Computed values

Within LDA, the (10$\bar{1}$0) face of Ba$_{2}$TiNbS$_{6}$ (P$\bar{3}$m1, No. 164) (slab thickness = 11.5 Å) is found to have an average nearest-neighbour interatomic distance of 2.538 Å, a height difference between the highest and lowest nuclei in the film of 9.794 Å and a minimum distance between any two atoms of 2.357 Å. A 2D slab of HfPtS$_{4}$ (P2/m, No. 10) (1 ML) was studied in PBEsol, where its valence band maximum below the vacuum level equals 5.98 eV. Within PBE, a neutral C monovacancy (next to 3 Si and 1 W) in WSiC$_{2}$ (P6$_{3}$mc, No. 186) (cell size N$_{atoms}$ = 32) is found to have an average outward displacement of the defect's nearest neighbors of -0.165 Å and a maximum host-atom displacement Δr$_{max}$ of 0.331 Å. Within PBEsol, a (10$\bar{1}$0)-oriented slab of TaN (≈8 Å thick, Ta → V substitution at the outermost Ta sites) is found to have an average nearest-neighbour interatomic distance of 2.110 Å, a thickness excluding van der Waals radii of 6.008 Å and a first-neighbor distance from a substitutional site to the film's host atoms of 2.055 Å. The (11-20) surface of SrAlSi (P-6m2) (4.2 Å film) was studied in WC, where its calculated E$_{g}$ equals 0.00 eV. As measured, bulk SrAlSi (phase not stated) has a band gap of 0 eV (a metal, no gap). Within HSE06@PBE, a 2D slab of Sb$_{2}$Se$_{3}$ (Pnma, No. 62) (1 ML) is found to have a calculated E$_{g}$ of 1.36 eV. When bulk Sb2Se3 (orthorhombic, Pnma) is measured, the band gap is 1.2 eV. Within r2SCAN, the (11-20) surface of L11 NiCu (R-3m) (4.9 Å film) (remark: doubtful: it includes the strain energy of another functional's geometry) is found to have a surface energy of 2.21 J m⁻². A neutral As monovacancy (site 2 of 3) in In$_{4}$Al$_{4}$As$_{3}$Sb$_{5}$ (Cm, No. 8) (cell size N$_{atoms}$ = 48) was studied in PBEsol, where its average outward displacement of the defect's nearest neighbors equals -0.101 Å and its maximum host-atom displacement Δr$_{max}$ equals 0.831 Å. HfZr2N4 (Imma) was studied in PET-MAD-S 1.6 (machine-learned potential), where its bulk elastic modulus equals 221 GPa. Within PBE+D3, the (0001) face of beta-Si$_{3}$N$_{4}$ (P6$_{3}$/m, No. 176) (slab thickness = 7.3 Å) (remark: doubtful: it includes the strain energy of another functional's geometry) is found to have a surface energy of 2.95 J m⁻². Measurements on Si3N4 (phase not stated) find a mean surface energy of 1.8 J/m² (clean powder surface). Within HSE06@PBE, the (001) face of Ge$_{2}$Si$_{3}$ (C2/m, No. 12) (H-terminated 16.1 Å slab) is found to have a calculated E$_{g}$ of 1.50 eV. luzonite AlGa$_{3}$As$_{4}$ (P$\bar{4}$3m, No. 215) was studied in PET-OMAD-S (machine-learned potential), where its maximum phonon frequency at Γ (simulation cell) equals 343.9 cm-1 and its ΔE$_{mix}$ vs. F$\bar{4}$3m GaAs and F$\bar{4}$3m AlAs equals 3.337 meV/atom. Within PBE, the (11$\bar{2}$0) face of WAlN$_{2}$ (P3m1, No. 156) (slab thickness = 9.0 Å) is found to have a density of states within about 0.2 eV of the Fermi energy of 0.268 states/eV per atom. Cs$_{8}$BaPbBr$_{12}$ (R$\bar{3}$, No. 148) was studied in r2SCAN (remark: doubtful: it includes the strain energy of another functional's geometry), where its ΔE$_{mix}$ vs. R$\bar{3}$c Cs$_{4}$PbBr$_{6}$ and R$\bar{3}$c Cs$_{4}$BaBr$_{6}$ equals 0.217 meV/atom. A neutral Se vacancy (site 3 of 4) in WMo3Se8 (P-6m2) (36-atom cell) was studied in HSE06, where its calculated largest energy gap near the Fermi level equals 0.700 eV and its calculated ε(lowest unoccupied) − ε(highest occupied) equals 0.700 eV. Within PBEsol+D3(BJ), the (0001) face of rhombohedral In$_{2}$O$_{3}$ (slab thickness = 7.2 Å) is found to have a CBM depth below vacuum of 5.52 eV. When In2O3 (Ia-3) is measured, the electron affinity is 4.5 eV. Within r2SCAN, Cd substituting for Al in Ga3AlP2As2 (P1) (1 in 4) is found to have an energy of substitution of 1.86 eV. The (10$\bar{1}$0) face of AlCu (R$\bar{3}$m, No. 166) (slab thickness = 4.8 Å) was studied in PBEsol, where its workfunction equals 4.49 eV. The (110) face of Hf$_{2}$MnCo (P4/mmm, No. 123) (slab thickness = 6.6 Å) was studied in PBEsol (remark: doubtful), where its surface energy equals 2.53 J m⁻². Within PBE+D3(BJ), NbMoReS$_{6}$ (Cm, No. 8) is found to have a harmonic average of the effective mass of holes over crystal directions of 0.779 m_0. Within LDA, Co (Fm-3m) is found to have a density of states within about 0.2 eV of the Fermi energy of 1.109 states/eV per atom, a mean Fermi velocity ⟨v$_{F}$⟩ of 3.824 10⁵ m/s, a spin polarization near E$_{F}$ of -70.91 % and a max. atomic spin moment m$_{s}$ of 1.601 Bohr magnetons. As measured, Co (cubic close-packed (fcc), nanocrystalline, Fm-3m) has an ordered moment of 1.8 μB (film, 21.6 nm, for Co, 300 K, SQUID magnetometry). Within r2SCAN, the (100) face of TaW (C2/m, No. 12) (slab thickness = 6.4 Å) is found to have a density of states within about 0.2 eV of the Fermi energy of 1.048 states/eV per atom. Within HSE06, Sc$_{2}$InAlO$_{6}$ (R3, No. 146) is found to have a calculated E$_{g}$ of 5.49 eV. Within PBE, the (001) face of rock salt YBi (slab thickness = 6.3 Å) is found to have an average nearest-neighbour interatomic distance of 3.156 Å, a height difference between the highest and lowest nuclei in the film of 3.608 Å and a minimum distance between any two atoms of 3.156 Å. A 2D slab of WMoTe$_{4}$ (Pmn2$_{1}$, No. 31) (2 monolayers) was studied in PBE+D3(BJ), where its cleaving energy equals 0.60 J m⁻². The (100) surface of InGaSeTe (C2) (8.4 Å film) was studied in HSE06@PBE, where its valence band maximum below the vacuum level equals 5.21 eV. Within PBE, the (010) face of pyrite-type PdSe$_{2}$ (slab thickness = 12.5 Å) is found to have a density of states within about 0.2 eV of the Fermi energy of 0.471 states/eV per atom. The (11-20) surface of NiSnSb2 (R3m) (8.3 Å film) was studied in PET-OMat-S (machine-learned potential), where its surface energy equals 0.11 J m⁻². Within PBE+D3(BJ), the (001) face of Rb$_{5}$H$_{4}$Cl (I4/mmm, No. 139) (slab thickness = 6.2 Å) is found to have a calculated E$_{g}$ of 2.89 eV. The (0001) surface of SnO2 (P3221) (6.4 Å film) was studied in PBE, where its CBM depth below vacuum equals 6.56 eV. In the lab, SnO2 (P42/mnm) shows an electron affinity of 4.8 eV. The (010) face of brookite (TiO$_{2}$) (slab thickness = 9.2 Å) was studied in PBEsol, where its valence band maximum below the vacuum level equals 7.92 eV. When TiO2 (phase not stated) is measured, the ionisation energy is 7.3 eV. FePd (P-6m2) was studied in MACE-MPA-0 (machine-learned potential), where its bulk elastic modulus equals 166 GPa.